According to AM05, the (110) surface of Sr3Cu2In4 [C2/m] (4.3 Å film) has a density of states within about 0.2 eV of the Fermi level of 0.419 states/eV per atom.

According to DFT-LDA, the (110) surface of SrCaAg2 [P4/mmm] (8.0 Å film) (remark: doubtful) has a density of states within about 0.2 eV of the Fermi level of 0.734 states/eV per atom.

At the r2SCAN meta-GGA level, the (100) surface of YRh2Zn2 [P4/mbm] (10.8 Å film) shows a density of states within about 0.2 eV of the Fermi level of 0.453 states/eV per atom.

At the N12 level, a (112̄0) slab of Hf₄InC₂Sb (approximately 8 Å thick, indexed in the ordered unit cell, with Bi on the outermost Sb sites) shows a density of states within about 0.2 eV of the Fermi level of 0.542 states/eV per atom.

According to DFT (PBEsol), the (001) surface of Au3Ag2In2 [P-1] (19.8 Å film) (remark: doubtful) has a density of states within about 0.2 eV of the Fermi level of 0.342 states/eV per atom.

At the DFT (PBEsol) level, the (110) surface of La5PtZn4 [P4/mmm] (7.8 Å film) shows a density of states within about 0.2 eV of the Fermi level of 0.923 states/eV per atom.

At the DFT (PBEsol) level, the (1 1 0) facet of Sc₂Cu₂Sn [Cmmm, #65] (film thickness 11.9 Å) shows a density of states within about 0.2 eV of the Fermi level of 0.778 states/eV per atom.

At the HSE06 hybrid DFT level, the (112̄0) facet of Sc₄Au₂CuGa [R3̄m, #166] (film thickness 11.7 Å) shows a density of states within about 0.2 eV of the Fermi level of 0.579 states/eV per atom.

At the r2SCAN+SOC level, the (0 1 0) facet of Hf₃NbCN₂ [Imm2, #44] (film thickness 6.8 Å) shows a density of states within about 0.2 eV of the Fermi level of 0.375 states/eV per atom.

At the r2SCAN+rVV10 level, the (001) surface of Ni2AuCu8 [C2/m] (11.0 Å film) shows a density of states within about 0.2 eV of the Fermi level of 0.451 states/eV per atom.

According to HSE06 hybrid DFT, AgAuCuSn [P2₁/m, #11] has a density of states within about 0.2 eV of the Fermi level of 0.245 states/eV per atom.

According to HSE06 hybrid DFT, the (101̄1) facet of Mg₃ZnAl₃ [P6₃/m, #176] (film thickness 7.7 Å) has a density of states within about 0.2 eV of the Fermi level of 0.341 states/eV per atom.

At the DFT-LDA level, the (110) surface of TiPt2Cu [P4/mmm] (11.4 Å film) shows a density of states within about 0.2 eV of the Fermi level of 0.410 states/eV per atom.

According to r2SCAN meta-GGA, the (110) surface of FePt2Au [P4/mmm] (7.8 Å film) has a density of states within about 0.2 eV of the Fermi level of 0.626 states/eV per atom, a spin polarisation near the Fermi level of -56.48 % and a largest spin moment on one atom of 3.483 μB.

At the HSEsol level, a (111) slab of Ir₆Al₂B (approximately 9 Å thick, indexed in the ordered unit cell, with Ga on the outermost Al sites) shows a density of states within about 0.2 eV of the Fermi level of 0.537 states/eV per atom.

At the DFT (PBEsol) level, the (1 1 0) facet of BaZn [Pm3̄m, #221] (film thickness 5.6 Å) shows a density of states within about 0.2 eV of the Fermi level of 1.267 states/eV per atom.

At the r2SCAN meta-GGA level, a (110) film of Pt8Pd (about 12 Å thick ({100} on the underlying cubic axes), with Ir for the outermost Pt) shows a density of states within about 0.2 eV of the Fermi level of 1.392 states/eV per atom.

At the r2SCAN meta-GGA level, the (1 1 0) facet of Sc₂HfIr₃ [P4/mmm, #123] (film thickness 8.8 Å) (remark: doubtful) shows a density of states within about 0.2 eV of the Fermi level of 0.686 states/eV per atom.

At the r2SCAN meta-GGA level, the (1 1 0) facet of Nb₅Mo₄ [I4/mmm, #139] (film thickness 6.8 Å) (remark: doubtful) shows a density of states within about 0.2 eV of the Fermi level of 1.060 states/eV per atom.

According to r2SCAN meta-GGA, the (1 0 0) facet of Ca₃Ag₂Zn [Cmmm, #65] (film thickness 12.8 Å) has a density of states within about 0.2 eV of the Fermi level of 0.784 states/eV per atom.

At the DFT-LDA level, the (110) surface of Ta2WMn [Fm-3m] (11.1 Å film) shows a density of states within about 0.2 eV of the Fermi level of 0.874 states/eV per atom, a spin polarisation near the Fermi level of 3.70 % and a largest spin moment on one atom of 1.751 μB.

According to BEEF-vdW, the (0 1 0) facet of Al₂AsSb [R3̄m, #166] (film thickness 3.8 Å) (remark: doubtful) has a density of states within about 0.2 eV of the Fermi level of 0.178 states/eV per atom.

At the r2SCAN meta-GGA level, Rh₂CoSb [I4/mmm, #139] shows a density of states within about 0.2 eV of the Fermi level of 0.307 states/eV per atom, a mean Fermi velocity of 6.421 10⁵ m/s, a spin polarisation near the Fermi level of 4.37 % and a largest spin moment on one atom of 1.973 μB. When it is measured, the ordered moment is 2.24 μB (tetragonal D022 Heusler, single crystal, for Co, 10 K, single-crystal neutron diffraction).

At the DFT (PBEsol) level, the (112̄0) facet of PdSe [R3m, #160] (film thickness 21.2 Å) shows a density of states within about 0.2 eV of the Fermi level of 0.424 states/eV per atom.